DFT results

crystal; space group; functional; V/N [Å³/atom]; observed
Ca3Ga11; No. 71; DFT-r2SCAN; 19.6; -
C18H18CoN4O6; No. 2; r2SCAN+rVV10; 9.3; volume = 9.68 Å³/atom (150 K, diffraction)
YMg2Zn; No. 63; DFT-r2SCAN; 22.7; -
Ba3Pt8Zn; No. 160; DFT-r2SCAN; 20.3; -
Ti5Co6Ni; No. 71; DFT-r2SCAN; 12.8; -
LuCo3; No. 166; DFT-r2SCAN; 14.0; -
HfTi3Ni2; Cmcm; DFT-r2SCAN; 15.5; -
TiPdAs; No. 62; DFT-r2SCAN; 15.7; -